Simulation summary

Co4Pd (Cmcm), +3% uniaxial strain along [100] by PBE → net magnetic moment 1.47 μB/atom
B2 CoFe (Pm-3m, no. 221) by revPBE → net magnetic moment 2.26 μB/atom; vs experiment: saturation moment per atom = 2.42 μB (magnetization)
Cu2CdSnO4 (P-3m1, no. 164), pressure: 4 GPa by r2SCAN → net magnetic moment 0.07 μB/atom
Fe2PSe5 (Imma, no. 74) by PBEsol → net magnetic moment 0.00 μB/atom